crystal & space group & case & functional & remark & computed band-gap energy [eV] & observed \\
\hline
MoO3-II & P21/m & +1.5% uniaxial strain along [001], other dimensions held & HSE06 hybrid DFT & - & 3.29 & unstrained MoO3 (Pnma): band gap 2.9 eV (direct) \\
K2Sn2Se5O & P1 & - & HSE06 hybrid DFT & - & 2.27 & - \\
ordered AlP0.2Sb0.8 & #160 & - & HSE06 hybrid DFT & - & 0.94 & - \\
As2Te5 & #43 & - & HSE06 hybrid DFT & doubtful: it relaxed to a cell whose proportions differ from the given one's by over 8% & 1.78 & - \\
InKI2 & #160 & - & DD-r2SCANH & - & 3.92 & - \\
AgLaOS & #67 & at the lattice parameters of LaAuOS & PBE0 & - & 3.23 & - \\
WP & P-6m2 & - & HSE06 hybrid DFT & - & 0.00 & WP (Pnma): band gap 0 eV (a metal, no gap) \\
Be2PN3 & #36 & - & evGW@r2SCAN & - & 7.18 & - \\